TASK run on 10H-zinc(II) sulfide, -0.8% (0001) biaxial strain finished: computed direct band gap = 3.855 eV [experiment: unstrained ZnS (zincblende, F-43m): band gap 3.68 eV (300 K)]
HSE06@PBE run on cubic cesium lead trifluoride [Pm-3m], +0.75% (001) biaxial strain finished: computed direct band gap = 3.697 eV
HSE06@PBE run on KLaSn2O6 [P4/mmm] finished: computed direct band gap = 3.707 eV
HSE06@PBE run on Hf3SnO8 [C2/m] finished: computed direct band gap = 4.573 eV
HSE06@PBE run on Cd2SeTe [P3m1], -1.5% biaxial (11-20) strain at constant perpendicular cell length finished: computed direct band gap = 1.029 eV
HSE06@PBE run on TaNbO5 [Pm] finished: computed direct band gap = 4.477 eV
DFT (PBEsol) run on BaLiAgGeSe4 [I-4], +3% uniaxial strain along [001] finished: computed direct band gap = 0.690 eV
GW (G0W0@PBE) run on ScInN2 [Pmn2_1], +2.4% strain applied along the [001] axis finished: computed direct band gap = 2.222 eV
HSE06 hybrid DFT run on YF3 (yttrium trifluoride) [Pm-3m] finished: computed direct band gap = 9.643 eV
HSE06@PBE run on W2Se3S, two-dimensional structure, +3% uniaxial strain along the shortest lattice vector finished: computed direct band gap = 1.917 eV
HSE06 hybrid DFT run on wurtzite indium(III) arsenide finished: computed direct band gap = 0.420 eV [experiment: InAs (wurtzite, P63mc): band gap 0.44 eV (nanostructure, 300 K, polarized photocurrent spectroscopy)]
HSE06@PBE run on GaAl2N3 [P3m1], [11-20]–[1-100] shear strain: +3% finished: computed direct band gap = 4.223 eV [experiment: GaAl2N3 (alloy, P63mc): band gap 4.87 eV (film, optical transmittance and reflectance)]
HSE06 hybrid DFT run on Sc2O3 [R-3c] finished: computed direct band gap = 6.236 eV [experiment: Sc2O3 (cubic, Ia-3): band gap 6.0 eV]
HSEsol run on GaS (gallium monosulfide), two-dimensional structure finished: computed direct band gap = 3.377 eV
PBE0 run on Mg2SSe [P-4m2], +1.6% strain applied along the [001] axis finished: computed direct band gap = 4.482 eV
RPBE run on Ga2AlP3 [I-4m2], on the lattice of Ga2AlAs3 finished: computed direct band gap = 0.905 eV